First-principles data

When a trigonal AlBN2(11-20) slab [P3m1, trigonal] (8.6 Å thick) is calculated with rVV10 (remark: doubtful: it includes the strain energy of another functional's geometry), the surface energy σ is 1.15 J/m2.
When the (100) surface of HfO2 [P42/nmc] (9.0 Å film) is calculated with RPBE, the valence band maximum below the vacuum level is 4.88 eV.
We ran DFT-PBE on orthorhombic YbBiSb [Amm2, orthorhombic] and found that its a-axis length is 4.547 angstrom, its b is 4.562 angstrom, its unit-cell edge length c is 16.68 angstrom, its mass density is 9.669 g/cm^3, its mean nearest-neighbour distance is 3.219 angstrom and its minimum atomic pair distance r_min is 3.163 angstrom.
We ran PET-OMat-S (machine-learned potential) on hexagonal MoSeTe [P63mc, hexagonal] (remark: doubtful: it includes the strain energy of another functional's geometry) and found that its E_form is -0.45 eV atom⁻¹.
When cubic Ti4CN3 [Pm-3m, cubic] is calculated with DFT (LDA), the D(E) averaged from about 0.4 eV below to about 0.4 eV above EF is 0.357 states/eV per atom.
When neutral V(As) (site 6 of 6) in triclinic InAl5As6 [P1, triclinic] (24-atom simulation cell) is calculated with DFT-r2SCAN (remark: doubtful), the total magnetic moment per cell is 0.442 μB and the largest on-site spin moment is 0.049 μB.
We ran HSE06@PBE on open-framework Si (Si24) [Cmcm, orthorhombic] and found that its calculated minimum direct energy gap is 1.140 eV. Experiment gives it a smallest direct gap of 1.51 eV (single crystal, optical absorption).
When a gamma-SnF2(001) slab [P41212, tetragonal] (10.3 Å thick) is calculated with DFT-PBEsol, the valence band maximum below the vacuum level is 5.48 eV.
When monoclinic TiTaGe2Si2 [C2, monoclinic] is calculated with DFT-r2SCAN, the D(E) averaged from about 0.2 eV below to about 0.2 eV above EF is 0.269 states/eV per atom.
When neutral V(Se) in trigonal Na2SeO3 [P321, trigonal] (36-atom simulation cell) is calculated with WC, the total magnetic moment per cell is 2 μB and the largest on-site spin moment is 0.566 μB.
We ran PET-OMat-S (machine-learned potential) on monoclinic In3Al2As4Sb [Cm, monoclinic] and found that its volume per atom is 28.3 Å3/atom.
We ran DFT-PBE on a CrB-type CaSi(001) slab (11.7 Å thick) and found that its E_vac − EF is 3.33 eV.
We ran DFT (LDA) on C(P) (next to 1 Al, 2 B and 1 P) in monoclinic AlBP2 [C2/m, monoclinic] (on 1 of 24 sublattice sites) and found that its D(E) averaged from about 0.4 eV below to about 0.4 eV above EF is 0.082 states/eV per atom.
When an InSb(110) slab (11.7 Å thick) is calculated with DFT-PBE, the calculated band gap Eg is 0.50 eV. As measured, bulk InSb (zinc blende, F-43m) has a band gap of 0.23 eV (literature experimental data extrapolated to 0 K).
When tetragonal Pd3Ag [I4/mmm, tetragonal] is calculated with DFT-r2SCAN, the volume per atom is 15.5 Å3/atom.
When a zinc-blende BP(110) slab (6.4 Å thick) is calculated with DFT-r2SCAN, the CBM depth below vacuum is 5.09 eV.
When a monoclinic RhSi(010) slab [P21/c, monoclinic] (9.2 Å thick) is calculated with DFT (LDA) (remark: doubtful: it includes the strain energy of another functional's geometry), the surface energy σ is 2.11 J/m2.
When the (11-20) surface of Zn2SeS [P3m1] (5.8 Å film) is calculated with PBE0+D3(BJ)-ATM, the CBM depth below vacuum is 2.75 eV.
We ran DFT (LDA) on an orthorhombic CoNiB2(100) slab [Pmn21, orthorhombic] (8.9 Å thick) and found that its D(E) averaged from about 0.2 eV below to about 0.2 eV above EF is 0.556 states/eV per atom.
We ran DFT-PBEsol on the (11-20) surface of Ga5P2As3 [R3m] (3.9 Å film) and found that its valence band maximum below the vacuum level is 5.36 eV.
We ran DFT-PBE on the (110) surface of Ni3Cd2Sn2 [C2/m] (3.9 Å film) and found that its mean nearest-neighbour distance is 2.495 angstrom, its slab thickness between the outermost nuclei is 3.187 angstrom and its minimum atomic pair distance r_min is 2.452 angstrom.
We ran HSE03 on a chalcopyrite CuAlSe2(110) slab (7.9 Å thick) and found that its valence band maximum below the vacuum level is 6.00 eV.
We ran PBE+D3(BJ) on a two-dimensional crystal of monoclinic TaNbS4 [P2/m, monoclinic] (2-layer-thick film) and found that its D(E) averaged from about 0.2 eV below to about 0.2 eV above EF is 0.517 states/eV per atom.
When Hf2TaNbC4 [P4/mmm] is calculated with DFT-PBE, the elastic modulus C33 is 617.9 GPa and the elastic modulus C44 is 182.1 GPa.
When a trigonal Ni2In3(10-10) slab [P-3m1, trigonal] (7.5 Å thick) is calculated with DFT-PBEsol, the D(E) averaged from about 0.2 eV below to about 0.2 eV above EF is 0.491 states/eV per atom.
We ran SCAN on a neutral P vacancy (site 2 of 2) in MgSiP2O8 [Amm2] (24-atom cell) and found that its total magnetic moment per cell is 3 μB and its largest on-site spin moment is 0.720 μB.
We ran rev-vdW-DF2 on rhombohedral PbSiAsSb [R3m, rhombohedral] and found that its a-axis length is 4.131 angstrom, its unit-cell edge length c is 27.26 angstrom, its mass density is 5.341 g/cm^3, its mean nearest-neighbour distance is 2.532 angstrom and its avg. interlayer spacing is 9.087 angstrom.
When alpha-ThSi2-type LaSi2 is calculated with r2SCAN+SOC, the D(E) averaged from about 0.4 eV below to about 0.4 eV above EF is 0.434 states/eV per atom.
We ran PW91 on a monoclinic AlGaAs2(010) slab [Cm, monoclinic] (17.9 Å thick) and found that its valence band maximum below the vacuum level is 5.12 eV.
We ran DFT-PBE on the (001) surface of HfGeO4 [P2/c] (9.9 Å film) (remark: doubtful: it includes the strain energy of another functional's geometry) and found that its surface energy σ is 1.00 J/m2.
We ran MS2 on tetragonal CSi3 [P-4m2, tetragonal] and found that its D(E) averaged from about 0.4 eV below to about 0.4 eV above EF is 0.101 states/eV per atom.
When monoclinic TiMoAl6 [C2/m, monoclinic] is calculated with MS2, the D(E) averaged from about 0.4 eV below to about 0.4 eV above EF is 0.263 states/eV per atom.